{"compound": "TiMoPtNi", "space_group": "Pmmm", "method": "DFT (r2SCAN)", "electron-phonon coupling constant λ": 0.342, "electrons' mean free path at 300 K [nm]": 6.665}
{"compound": "rock-salt tantalum carbide", "method": "DFT-PBEsol", "electron-phonon coupling constant λ": 0.768, "electrons' mean free path at 300 K [nm]": 4.703, "measured": "electron–phonon coupling constant 0.62"}
{"compound": "Y4N3", "space_group": "Pm-3m", "method": "DFT-PBEsol", "electron-phonon coupling constant λ": 0.297, "electrons' mean free path at 300 K [nm]": 6.885}
{"compound": "VWCN", "space_group": "Amm2", "method": "DFT (r2SCAN)", "remark": "doubtful", "electron-phonon coupling constant λ": 0.093, "electrons' mean free path at 300 K [nm]": 24.18}
{"compound": "scandium monosilicide", "space_group": "Pnma", "method": "DFT-PBEsol", "electron-phonon coupling constant λ": 0.208, "electrons' mean free path at 300 K [nm]": 9.511}
{"compound": "V5W3", "space_group": "Cmmm", "method": "DFT (r2SCAN)", "electron-phonon coupling constant λ": 0.725, "electrons' mean free path at 300 K [nm]": 4.330}
{"compound": "WV3C4", "space_group": "Pmm2", "method": "DFT (r2SCAN)", "remark": "doubtful", "electron-phonon coupling constant λ": 1.594, "electrons' mean free path at 300 K [nm]": 0.969}
{"compound": "PtZnIn", "space_group": "F-43m", "method": "DFT (r2SCAN)", "remark": "doubtful: two programs disagree under PBEsol", "electron-phonon coupling constant λ": 0.447}
{"compound": "Zr2PtSi2", "space_group": "Immm", "method": "DFT (r2SCAN)", "electron-phonon coupling constant λ": 0.336, "electrons' mean free path at 300 K [nm]": 6.913}
{"compound": "Zn", "space_group": "C2/m", "method": "DFT (r2SCAN)", "electron-phonon coupling constant λ": 0.594, "electrons' mean free path at 300 K [nm]": 13.39, "measured": "Zn (P63/mmc): electron–phonon coupling constant 0.38 (by McMillan's formula, from Tc and Debye temperature, mu* = 0.1)"}
{"compound": "MgSnNi2", "space_group": "Fm-3m", "method": "DFT-PBEsol", "electron-phonon coupling constant λ": 0.315, "electrons' mean free path at 300 K [nm]": 13.42}
{"compound": "HfPtZn", "space_group": "Cmcm", "method": "DFT (r2SCAN)", "electron-phonon coupling constant λ": 0.606, "electrons' mean free path at 300 K [nm]": 6.201}
{"compound": "MgZnGe", "space_group": "F-43m", "method": "DFT (r2SCAN)", "remark": "doubtful: two programs disagree under PBEsol", "electron-phonon coupling constant λ": 0.245}
{"compound": "CuAl3", "space_group": "P2/c", "method": "DFT-PBEsol", "electron-phonon coupling constant λ": 0.397, "electrons' mean free path at 300 K [nm]": 14.25}
{"compound": "NbSn", "space_group": "P2_13", "method": "DFT-PBEsol", "electron-phonon coupling constant λ": 0.367, "electrons' mean free path at 300 K [nm]": 5.462}
{"compound": "W3TiC4", "space_group": "Amm2", "method": "DFT (r2SCAN)", "electron-phonon coupling constant λ": 0.659, "electrons' mean free path at 300 K [nm]": 2.715}
{"compound": "TaMoB2", "space_group": "Amm2", "method": "DFT (r2SCAN)", "electron-phonon coupling constant λ": 0.551, "electrons' mean free path at 300 K [nm]": 6.951}
{"compound": "ordered Ba0.75Sr0.25", "space_group": "Fm-3m", "method": "DFT-PBEsol", "electron-phonon coupling constant λ": 0.287, "electrons' mean free path at 300 K [nm]": 7.265}
{"compound": "TiAg2In", "space_group": "F-43m", "system": "on the lattice of ZrAg2In", "method": "DFT (r2SCAN)", "electron-phonon coupling constant λ": 0.607, "electrons' mean free path at 300 K [nm]": 3.255}
{"compound": "LuPd2Sn", "space_group": "Fm-3m", "method": "DFT (r2SCAN)", "electron-phonon coupling constant λ": 0.854, "electrons' mean free path at 300 K [nm]": 4.209, "measured": "electron–phonon coupling constant 0.58 (polycrystal, by McMillan's formula, inverted McMillan formula from Tc and the Debye temperature)"}
{"compound": "AgInGa", "space_group": "Ima2", "system": "on the lattice of AgInSn", "method": "DFT-PBEsol", "electron-phonon coupling constant λ": 1.609, "electrons' mean free path at 300 K [nm]": 3.200}
{"compound": "ordered W0.625Mo0.375", "space_group": "Im-3m", "method": "DFT (r2SCAN)", "electron-phonon coupling constant λ": 0.315, "electrons' mean free path at 300 K [nm]": 15.30}
{"compound": "TaNbPt", "space_group": "Fmmm", "method": "DFT (r2SCAN)", "electron-phonon coupling constant λ": 0.482, "electrons' mean free path at 300 K [nm]": 3.572}
{"compound": "Ca2AuAg", "space_group": "Fm-3m", "method": "DFT (r2SCAN)", "electron-phonon coupling constant λ": 0.382, "electrons' mean free path at 300 K [nm]": 8.707}